DFT results

[r2SCAN] olivine-type Mn₂SiS₄(100) slab (space group Pnma): ionization potential = 5.86 eV
[HSE06] Cs₃As₂Cl₉ (space group Pnma): calculated VBM–CBM gap = 3.25 eV
[the study of adsorption in HSE06 (starting from r2SCAN's structures)] CdBeGe₂P₄(100) slab (space group I4̄): DFT-HSE06 adsorption energy of atomic oxygen = -0.51 eV, DFT-HSE06 adsorption energy of atomic sulfur = -1.07 eV, difference in adsorption energies (O minus S) at the HSE06 level = 0.56 eV
[the study of doping limits (r2SCAN+rVV10, against HSE06's band edges)] PbGa₄Sb₂Te (space group I4̄2m): E_CBM − E_pin for n-type doping = 0.217 eV, Fermi-level limit for hole doping, measured upward from the top of the valence band = 0.43 eV
[r2SCAN] Pb₃Hg (space group P4/mmm): E_f = 0.01 eV atom⁻¹
[r2SCAN+rVV10] Pt₅B₂(100) slab (space group C2/c): WF = 5.27 eV
[r2SCAN] 1T-RhTe2 (space group P-3m1): volume = 24.7 Å^3/atom; vs observed: RhTe2 (Pa-3): volume = 22.27 Å³/atom (diffraction)
[r2SCAN] Hf4Fe3Cu (space group P4/mmm): average energy of a set of vacancies = 1.56 eV
[PBEsol] ScPd (space group Pm-3m), (221) surface: WF = 3.49 eV
[r2SCAN+U] BaSrNiWO6 (space group P4/nmm): E_f = -2.62 eV atom⁻¹
[r2SCAN] ThPtGa (space group P-62m): E_f = -1.14 eV atom⁻¹
[r2SCAN] Sr2F5 (space group C2/m): calculated VBM–CBM gap = 2.81 eV